{"formula": "Rb2SeCl4IBr", "sg": "I4mm", "xc": "r2SCAN", "mean atomic volume [Å³ per atom]": 32}
{"formula": "Heusler MnCo₂Ge", "case": "+1.6% uniaxial strain along [111]", "xc": "MACE-MPA-0 (machine-learned potential)", "mean atomic volume [Å³ per atom]": 12}
{"formula": "tetragonal YGaN₂", "sg": "No. 115", "case": "+0.5% uniaxial strain along [100]", "xc": "PBEsol", "mean atomic volume [Å³ per atom]": 14}
{"formula": "cinnabar-type HgSe", "sg": "P3221", "case": "-1.5% biaxial strain in the (11-20) plane", "xc": "rVV10", "mean atomic volume [Å³ per atom]": 27, "measured": "unstrained HgSe (F-43m): volume = 28.15 Å³/atom (diffraction)"}
{"formula": "rhombohedral AlB₃Sb₄", "sg": "No. 160", "xc": "PET-MAD-S 1.6 (machine-learned potential)", "mean atomic volume [Å³ per atom]": 21}
{"formula": "tetragonal CuAuSn", "sg": "No. 139", "case": "+4.5% uniaxial strain along [110]", "xc": "r2SCAN+SOC", "mean atomic volume [Å³ per atom]": 18}
{"formula": "tetragonal Ba₂AlO₃Cl", "sg": "No. 129", "xc": "r2SCAN+D3(BJ)", "mean atomic volume [Å³ per atom]": 17}
{"formula": "hexagonal krypton (Kr)", "sg": "No. 194", "case": "at 1 GPa", "xc": "r2SCAN+D3(BJ)", "mean atomic volume [Å³ per atom]": 39}
{"formula": "monoclinic Al₅AsSb₄", "sg": "No. 8", "xc": "HISS+SOC", "mean atomic volume [Å³ per atom]": 28}
{"formula": "trigonal BaBePH", "sg": "No. 156", "xc": "r2SCAN", "mean atomic volume [Å³ per atom]": 17}
{"formula": "trigonal SrBi₂O₆", "sg": "No. 162", "xc": "LDA", "mean atomic volume [Å³ per atom]": 15, "measured": "volume = 15.77 Å³/atom (diffraction)"}
{"formula": "Sr2ZrAlO6", "sg": "Fm-3m", "xc": "SCAN", "mean atomic volume [Å³ per atom]": 12}